DFT results

At the r²SCAN+rVV10 level, BaVO2S (space group Pmm2, no. 25) (spins alternating (001) planes) (remark: doubtful: it includes the strain energy of another functional's geometry) shows an energy relative to the solution obtained from ferromagnetic initial spins of 10.80 meV per V atom.
At the PBE level, fergusonite YNbO4 (space group C2/c) shows a computed energy gap of 3.57 eV. In the lab, it shows a band gap of 4.1 eV (powder, absorption edge and luminescence excitation).
At the PBEsol level, Na2Mg2CSe (space group Pmm2, no. 25) shows a computed energy gap of 0.00 eV.
At the rev-vdW-DF2 level, SnGe3Te4 (space group Pm) (-3% biaxial strain in the (001) plane, other dimensions held) shows a strain energy of 13.74 meV atom⁻¹ and an average in-plane stress (σ_xx + σ_yy)/2 (tensile > 0) of -2.622 GPa.
At the PBEsol level, GaSb (space group I-4m2) (-1.5% uniaxial strain along [110]) shows a computed energy gap of 0.00 eV. Experimentally, unstrained GaSb (phase not stated) has a band gap of 0.7 eV (300 K, bulk).
At the MACE-MPA-0 (machine-learned potential) level, hcp iron (space group P63/mmc, no. 194) shows a V/N of 10.1 Å³/atom. Experiment gives Fe (Im-3m) a volume of 11.64 Å³/atom (10 K, diffraction).
At the r²SCAN level, bismuth antimonate (space group P-4m2, no. 115) (at 15 GPa) shows a V/N of 11.7 Å³/atom. Measurements on BiSbO4 (C2/c) at ambient pressure find a volume of 12.86 Å³/atom (293 K, diffraction).
At the LDA level, ReSSe (space group P-6m2, no. 187) (on the lattice of WSSe) shows a density of states within about 0.2 eV of the Fermi energy of 0.874 states/eV per atom and a largest on-site spin moment of 0.000 μB.
At the LDA level, CaZnGeSe3 (space group P-6) (remark: doubtful: it includes the strain energy of another functional's geometry) shows a ΔE_f of -0.58 eV per atom.
At the PBE+D3 level, CuIn (space group Pm-3m) shows a density of states within about 0.2 eV of the Fermi energy of 0.402 states/eV per atom.
According to PET-MAD-S 1.6 (machine-learned potential), Mg4S3Te (space group P3m1) has a shear modulus (VRH average) of 18.60 GPa, a polycrystalline Young's modulus (Hill) of 49.69 GPa, a single-crystal elastic constant C11 of 77.43 GPa, a single-crystal elastic constant C12 of 39.98 GPa, a single-crystal elastic constant C13 of 36.21 GPa and a single-crystal elastic constant C33 of 75.23 GPa.
At the PBE level, CdHgSTe (space group P2) (+1.5% biaxial strain in the (100) plane) shows a V/N of 28.8 Å³/atom.